Simulation summary

## Ba3SiN3 in R-3
PBEsol0 results
computed smallest direct gap: 1.068 eV

## CuHg2AlTe4 in Pmn21, -1% uniaxial strain along [100]
evGW@r2SCAN results
computed smallest direct gap: 0.619 eV
median energy of the optical transitions: 3.751 eV

## C7H10O5 in P1
rVV10 results
computed smallest direct gap: 4.586 eV

## CdZn5Se2Te4 in P3m1, on the lattice of MgZn5Se2Te4
GW (G0W0@r2SCAN) results
computed smallest direct gap: 1.437 eV

## scandium niobate in Cmmm, -1.6% uniaxial strain along [100]
DFT-HSE06 results
computed smallest direct gap: 3.819 eV
hole mass (harmonic mean over directions): 1.857 m_e
measured: unstrained ScNbO4 (monoclinic wolframite-type, P2/c): band gap = 4.8 eV (powder, UV-vis diffuse reflectance)

## Mg2Zn3S4Se in I-4m2
PBE0 results
computed smallest direct gap: 4.239 eV

## C8H6N2O2S4 in P-1
r2SCANh results
computed smallest direct gap: 1.957 eV

## ZrTiSnS6 in R3, -1% biaxial strain in the (0001) plane
rev-vdW-DF2 results
computed smallest direct gap: 0.724 eV